First-principles data

Task: estimate the PBE result for a neutral Nb-on-Hf antisite (site 2 of 3) in Hf5Nb3N8 in P2/m (32-atom cell).
Answer: electronic density of states near the Fermi level (within about 0.4 eV) 0.293 states/eV per atom

Task: estimate the r2SCAN result for Sn2Si3 in C2/m.
Answer: electronic density of states near the Fermi level (within about 0.4 eV) 0.111 states/eV per atom

Q: What does PBE give for the Va(Ti)^{0} defect (next to 2 C and 4 N) in Hf2Ti2CN3 in Pmm2 (calculated in a cell of 32 atoms)?
A: The electronic density of states near the Fermi level (within about 0.4 eV) is 0.308 states/eV per atom.

Q: What does PBE give for HfAlN in Pmn21?
A: The electronic density of states near the Fermi level (within about 0.4 eV) is 0.259 states/eV per atom.

Task: estimate the LDA result for Nb3Ga2 in P4/mbm.
Answer: electronic density of states near the Fermi level (within about 0.4 eV) 0.435 states/eV per atom

Q: What does r²SCAN+SOC give for WTi3C4 in R-3m?
A: The electronic density of states near the Fermi level (within about 0.4 eV) is 0.260 states/eV per atom.

Task: estimate the PBE result for TaW2Ru9 in P-3m1.
Answer: electronic density of states near the Fermi level (within about 0.4 eV) 0.941 states/eV per atom

Q: What does WC give for Mo in Im-3m?
A: The electronic density of states near the Fermi level (within about 0.4 eV) is 0.640 states/eV per atom, the ħω_p (directional average) is 8.837 eV and the (ρλ)_avg over directions is 5.859 10⁻¹⁶ Ω m².
Experimentally, it has a plasma energy of 7.2 eV (295 K, Drude fit). Experimentally, Mo (Im-3m) has a product of resistivity and mean free path of 7.7 10⁻¹⁶ Ω m² (film, 295 K, by Fuchs' model, Fuchs-Sondheimer fit of resistivity against thickness).

Task: estimate the RPBE result for Ba2FeNbO6 in P4/mmm.
Answer: electronic density of states near the Fermi level (within about 0.4 eV) 0.188 states/eV per atom, spin polarisation near the Fermi level -42.95 % and maximum spin magnetic moment on a single atom 3.435 μ_B

Task: estimate the LDA result for delafossite PdCoO2.
Answer: electronic density of states near the Fermi level (within about 0.4 eV) 0.427 states/eV per atom

Task: estimate the r²SCAN+rVV10 result for Pt3TeSSe4 in Cm.
Answer: electronic density of states near the Fermi level (within about 0.4 eV) 0.205 states/eV per atom

Q: What does PBE give for the Va(O)^{0} defect in BaNb3O6 in Cm (calculated in a cell of 30 atoms)?
A: The electronic density of states near the Fermi level (within about 0.4 eV) is 0.448 states/eV per atom.

Q: What does PBEsol give for Co3Ni3Sn4Te2S2 in Cm?
A: The electronic density of states near the Fermi level (within about 0.4 eV) is 0.675 states/eV per atom.

Q: What does LDA give for Pt7Au in Fm-3m?
A: The electronic density of states near the Fermi level (within about 0.4 eV) is 1.297 states/eV per atom.

Q: What does PBEsol give for the Ir(As)^{0} defect in IrNiAs in P4/nmm (calculated in a cell of 24 atoms)?
A: The electronic density of states near the Fermi level (within about 0.4 eV) is 0.704 states/eV per atom.

Task: estimate the PBE result for a (11-20)-oriented surface of δ-AuSn in P63/mmc (8.6 Å slab).
Answer: electronic density of states near the Fermi level (within about 0.4 eV) 0.461 states/eV per atom

Task: estimate the PBE result for the Ag(Pt) defect in PtInAl in I-4m2 (biaxial ε∥ = +3.6% on (001), 12.5% Ag).
Answer: electronic density of states near the Fermi level (within about 0.4 eV) 0.389 states/eV per atom

Q: What does PBEsol give for ScNbSi in Fmmm?
A: The electronic density of states near the Fermi level (within about 0.4 eV) is 0.627 states/eV per atom.

Q: What does r2SCAN give for the O(N) defect in HfWN2 in P-6m2 (1/18 substitution)?
A: The electronic density of states near the Fermi level (within about 0.4 eV) is 0.205 states/eV per atom.

Task: estimate the r2SCAN result for the Ga(Cu)^{0} defect in LaCuGa3 in I4mm (calculated in a cell of 25 atoms).
Answer: electronic density of states near the Fermi level (within about 0.4 eV) 0.281 states/eV per atom

Task: estimate the PBE result for the Se(Te)^{0} defect in Cd3SeTe2 in C2 (calculated in a cell of 24 atoms) (remark: doubtful: the average over energy may be far from the value at the Fermi level itself, and can even change the other way).
Answer: electronic density of states near the Fermi level (within about 0.4 eV) 0.014 states/eV per atom

Q: What does r2SCAN give for InGa2AlPN3 in Pm?
A: The electronic density of states near the Fermi level (within about 0.4 eV) is 0.053 states/eV per atom.

Q: What does PBE give for the Va(Ta)^{0} defect in Ta2Nb3N5 in P-6m2 (calculated in a cell of 40 atoms)?
A: The electronic density of states near the Fermi level (within about 0.4 eV) is 0.212 states/eV per atom.

Task: estimate the PBE result for the Cu(i)^{0} defect in MgSnBi2 in R3m (calculated in a cell of 28 atoms).
Answer: electronic density of states near the Fermi level (within about 0.4 eV) 0.239 states/eV per atom